Measurements on ScAlO3 (Pnma) find a shear modulus of 140 GPa (perovskite, isotropic aggregate value). We ran BLYP on ScAlO3 perovskite in No. 62 and found that its orientation-averaged shear modulus G is 109 GPa, its aggregate Young's modulus is 276 GPa, its isotropic Poisson ratio ν is 0.264, its elastic tensor component C11 is 406 GPa, its elastic tensor component C12 is 138 GPa and its elastic tensor component C13 is 115 GPa. In experiments on TiSi2 (Fddd), the shear modulus is 115 GPa, the Young's modulus is 270 GPa (orthorhombic) and the Poisson's ratio is 0.24. When C54 TiSi2 in Fddd is calculated with B3LYP, the orientation-averaged shear modulus G is 105 GPa, the aggregate Young's modulus is 250 GPa, the isotropic Poisson ratio ν is 0.190, the elastic tensor component C11 is 278 GPa, the elastic tensor component C12 is 12.0 GPa and the elastic tensor component C13 is 108 GPa. We ran rVV10 on geikielite (MgTiO3) in No. 148 and found that its orientation-averaged shear modulus G is 85.5 GPa, its aggregate Young's modulus is 219 GPa, its isotropic Poisson ratio ν is 0.278, its elastic tensor component C11 is 315 GPa, its elastic tensor component C12 is 132 GPa and its elastic tensor component C13 is 85.4 GPa. When FeCr2O4 (Fd-3m) is measured, the shear modulus is 104.9 GPa (chromite, spinel, single crystal, 298 K), the C11 is 322 GPa (chromite, spinel, single crystal, 298 K) and the C12 is 144 GPa (chromite, spinel, single crystal, 298 K). When spinel FeCr2O4 is calculated with DFT-HSE06, the orientation-averaged shear modulus G is 69.1 GPa, the aggregate Young's modulus is 186 GPa, the isotropic Poisson ratio ν is 0.343, the elastic tensor component C11 is 258 GPa, the elastic tensor component C12 is 166 GPa and the elastic tensor component C13 is 166 GPa. When LaNiO2 in No. 123 is calculated with DFT-PBE, the orientation-averaged shear modulus G is 62.2 GPa, the aggregate Young's modulus is 164 GPa, the isotropic Poisson ratio ν is 0.314, the elastic tensor component C11 is 283 GPa, the elastic tensor component C12 is 129 GPa and the elastic tensor component C13 is 68.7 GPa. As measured, LiCl (Fm-3m) has a shear modulus of 19.26 GPa (rock salt, 295 K, Hill average of single-crystal constants, ultrasonic pulse), a Young's modulus of 47.97 GPa (NaCl structure, polycrystal, 298 K, Voigt-Reuss-Hill average of single-crystal constants, from single-crystal elastic constants), a Poisson's ratio of 0.217 (rock salt, 300 K, Hill average of measured single-crystal constants, ultrasonic pulse), a C11 of 49.27 GPa (single crystal, 300 K) and a C12 of 23.1 GPa (single crystal, 295 K). When rock salt LiCl in No. 225 is calculated with revPBE, the orientation-averaged shear modulus G is 16.9 GPa, the aggregate Young's modulus is 42.2 GPa, the isotropic Poisson ratio ν is 0.244, the elastic tensor component C11 is 41.5 GPa, the elastic tensor component C12 is 20.4 GPa and the elastic tensor component C13 is 20.4 GPa. Measurements on WB (β, orthorhombic Bf CrB-type, Cmcm) find a Young's modulus of 608 GPa. When α-WB in No. 141 is calculated with vdW-DF3-opt2, the orientation-averaged shear modulus G is 204 GPa, the aggregate Young's modulus is 514 GPa, the isotropic Poisson ratio ν is 0.257, the elastic tensor component C11 is 567 GPa, the elastic tensor component C12 is 244 GPa and the elastic tensor component C13 is 239 GPa. We ran revTPSS on monoclinic InTaO4 and found that its orientation-averaged shear modulus G is 69.5 GPa, its aggregate Young's modulus is 184 GPa, its isotropic Poisson ratio ν is 0.326, its elastic tensor component C11 is 254 GPa, its elastic tensor component C12 is 149 GPa and its elastic tensor component C13 is 147 GPa.